| formula | symmetry | system | theory | remark | volume [Å³ per atom] | measured |
|---|---|---|---|---|---|---|
| monoclinic Sn3Si2GeN8 | Cm | at a pressure of 10 GPa | HSE06 | - | 10 | - |
| monoclinic ScBN2 | C2/m | uniaxially strained by +1% along [100] | PBEsol | - | 9 | - |
| Ge2SiN4 | I-42d | -1% uniaxial strain along [001] | r2SCAN | - | 11 | - |
| Al2Co5Ni | I4/mmm | - | EAM (force field) | - | 12 | - |
| Hf2ZrTiO8 | Pm | +3% uniaxial strain along [001] | PBEsol | - | 20 | - |
| Cs2AgBiCl6 double perovskite | Fm-3m | - | SevenNet-0 (machine-learned potential) | - | 33 | volume = 31.43 Å³/atom (293 K, diffraction) |
| B2PAs | R3m | +1.2% biaxial strain in the (10-10) plane | GFN1-xTB (tight binding) | - | 13 | - |
| Ba2SnIn | Cm | -1.5% uniaxial strain along [100] | PET-MAD-S 1.6 (machine-learned potential) | - | 46 | - |
| tetragonal NbRu2Pt | P4/mmm | - | r2SCAN | - | 15 | - |
| monoclinic BeCdHg4Zn2Te8 | Cm | at a pressure of 4 GPa | PET-OMat-S (machine-learned potential) | - | 30 | - |
| tetragonal AgZrP2 | P4/nmm | - | r2SCAN | - | 17 | - |
| NbS3 | Cmcm | - | r²SCAN+D3(BJ) | - | 18 | - |
| orthorhombic Ta2O5 | Pbam | uniaxially strained by -1% along [100] | r2SCAN | - | 17 | unstrained Ta2O5 (Pmmm): volume = 12.73 Å³/atom (diffraction) |
| monoclinic Cd3Y4Fe2 | P2/m | alternating spin-up and spin-down (010) planes | PBEsol | - | 22 | - |
| cubic MgHfCo2 | Fm-3m | - | PBEsol | - | 14 | - |
| InPd6Te | P4/mmm | - | PBEsol | - | 16 | - |
| rhombohedral MnCuS2 | R-3m | - | r2SCAN | doubtful: it relaxed to a cell whose proportions differ from the given one's by over 8% | 19 | - |
| rhombohedral MgLa2ZrO6 | R-3 | (0001) biaxial strain, ε = +0.5% | GAM | - | 14 | - |
| L12 TaCo3 | Pm-3m | - | EAM (force field) | - | 12 | volume = 12.36 Å³/atom (diffraction) |
| cubic Rb2MnFeC6N6 | Fm-3m | - | r2SCAN | - | 16 | - |
| monoclinic C18H10Br2N2O4 | P21/c | at a pressure of 0.5 GPa | LDA | - | 10 | C18H10Br2N2O4 (P21/c) at ambient pressure: volume = 11.17 Å³/atom (298 K, diffraction) |
| Pu2C3-type Y2C3 | - | at a pressure of 16 GPa | PET-OMat-S (machine-learned potential) | - | 13 | - |
| tetragonal IrMn | P4/mmm | (001) biaxial strain, ε = +0.5% | PBEsol | - | 13 | unstrained IrMn (P4/mmm): volume = 13.53 Å³/atom (diffraction) |
| Nb5Sn | Cmmm | - | PET-MAD-S 1.6 (machine-learned potential) | - | 19 | - |
| tetragonal AgCu3Zn4 | P4/mmm | uniaxially strained by -0.75% along [001] | LDA | - | 12 | - |
| monoclinic La3Al15Hf5O37 | Cc | - | r²SCAN+D3(BJ) | doubtful: the cell isn't fully relaxed | 11 | - |
| cubic Rh3Ga | Fm-3m | - | LAK | - | 15 | - |
| rhombohedral La4RhAg2In | R-3m | - | PET-OMAD-S (machine-learned potential) | - | 26 | - |
| tetragonal CH4N2Se | P4/nmm | - | HSE06+D3 | - | 12 | - |
| orthorhombic EuPtAs2 | Cmcm | - | PET-OMat-S (machine-learned potential) | - | 22 | - |
| trigonal HfTi2Te6 | P-31m | (0001) biaxial strain, ε = +1.2% | r²SCAN+D3(BJ) | - | 29 | - |
| cubic HgS | Pm-3m | - | LDA | - | 19 | HgS (F-43m): volume = 25.05 Å³/atom (diffraction) |